ZrS2 (Fd-3m), (001) surface, 5.1 Å film; DFT-r2SCAN; surface formation energy: 0.54 J m⁻²
Ta4MoVC6 (C2/m, No. 12); DFT-r2SCAN; shortest interatomic contact: 2.157 angstrom
Sn2Ge3C(11-20) surface (P3m1, No. 156), film 7.9 angstroms in thickness; DFT-r2SCAN; average nearest-neighbour interatomic distance: 2.277 angstrom; film thickness measured between the outermost atomic centers: 7.645 angstrom; shortest interatomic contact: 1.870 angstrom
TaCoCuAl (F-43m, No. 216), Rh substituting for Co (RhCo), substitution level 1/8; AM05 (remark: doubtful: it includes the strain energy of another functional's geometry); energy of substitution: -0.56 eV
PaP2 (P4/nmm), neutral Pa vacancy, 24-atom cell; LDA+SOC; density of states within about 0.4 eV of the Fermi energy: 0.712 states/eV per atom
FePt3Ga(001) surface (C2/c, No. 15), film 8.7 angstroms in thickness; HISS (remark: doubtful: the cells may be in different spin or electronic states, so their differences needn't come from the stated change); maximum spin magnetic moment on a single atom: 3.593 μB
BaMnCoP2(100) surface (I-4m2, No. 119), film 3.8 angstroms in thickness; DFT-PBEsol; workfunction: 4.16 eV
stannite-type Cu2HgGeS4, Pd substituting for Cu (PdCu), substitution level 1/8; TM; calculated ε(lowest unoccupied) − ε(highest occupied): 0.000 eV
Sc6AlN7 (C2/m, No. 12), neutral N vacancy (VN) (site 4 of 4), 42-atom cell, chemical potentials of the pure elements; PET-OMAD-S+D3(BJ) (machine-learned potential); formation energy: 3.51 eV
Tl4InI5 (Immm), (010) surface, 13.7 Å film; DFT-HSE06; ionization potential: 5.45 eV
alpha-CV2(001) surface, film 10.0 angstroms in thickness; SevenNet-l3i5 (machine-learned potential); surface formation energy: 3.64 J m⁻²
Mg4STe3 (Pmm2, No. 25), neutral Mg vacancy (VMg) (next to 4 Te), 32-atom supercell; DFT-HSE06; calculated largest energy gap near the Fermi level: 1.685 eV; total magnetic moment per cell: 1.999 μB; maximum spin magnetic moment on a single atom: 0.307 μB
SiSn(001) surface (Fmmm, No. 69), film thickness: 21.9 Å, termination: H; TM (remark: doubtful: it includes the strain energy of another functional's geometry); γ (relative to bulk and molecular H2): 0.804 J m⁻²
MgZn3Te4 (Amm2, No. 38), Cd substituting for Zn (CdZn) (site 1 of 2), 8.33% Cd doping; DFT (LDA); calculated largest energy gap near the Fermi level: 1.052 eV; calculated ε(lowest unoccupied) − ε(highest occupied): 1.052 eV; vs experiment: undoped MgZn3Te4 (alloy, F-43m): band gap 2.4 eV (UV-vis-NIR transmittance)
Co2FeSi (Fm-3m, No. 225), Al substituting for Co (AlCo), substitution level 1/16; PBEsol+SOC; density of states within about 0.4 eV of the Fermi energy: 1.096 states/eV per atom; total magnetic moment per cell: 39.65 μB; maximum spin magnetic moment on a single atom: 2.667 μB; magnitude of the largest atomic orbital magnetic moment: 0.066 μB
Mn2Fe4PdNi5 (P2/m), Co substituting for Mn, 1 in 4; DFT-PBEsol; density of states within about 0.4 eV of the Fermi energy: 0.993 states/eV per atom; spin polarisation in the vicinity of the Fermi level: -7.96 %; total magnetic moment per cell: 37.64 μB; maximum spin magnetic moment on a single atom: 2.971 μB
CaMg3O8 (R-3, No. 148); SevenNet-l3i5 (machine-learned potential); S-wave velocity of the polycrystalline material: 4.198 km/s; elastic Debye temperature θD: 633.8 K
ZrAu2(100) surface (I4/mmm, No. 139), film 8.9 angstroms in thickness; DFT (LDA); workfunction: 4.53 eV
TiTaB3 (Cmcm), neutral B vacancy (site 3 of 3), 50-atom cell; DFT-r2SCAN; density of states within about 0.4 eV of the Fermi energy: 0.181 states/eV per atom
In3Ga5P8 (Fmm2, No. 42), Zn substituting for Ga (ZnGa) (site 1 of 4), substitution level 1/10; DFT-r2SCAN; unit cell dimension a: 7.891 angstrom; b lattice parameter: 7.912 angstrom; cell length c: 22.70 angstrom; ⟨d⟩ from the doped site to its 4 NNs: 2.362 angstrom; relative change in volume per atom: -0.067 %
NbS (niobium monosulfide) (P-3m1, No. 164), Ag substituting for Nb (AgNb), substitution level 1/18; WC; density of states within about 0.4 eV of the Fermi energy: 0.574 states/eV per atom
CdGeN2 (cadmium germanium nitride), (010) slab, thickness ≈ 14 Å, indices referred to the ordered cell; DFT-r2SCAN; ionization potential: 6.00 eV
CrPd4 (I4/m, No. 87); DFT (LDA) (remark: not the ground state); V/N: 13.8 Å³ per atom
Cu2Ag2Al3 (P1, No. 1); DFT (LDA); calculated electronic band gap: 0.00 eV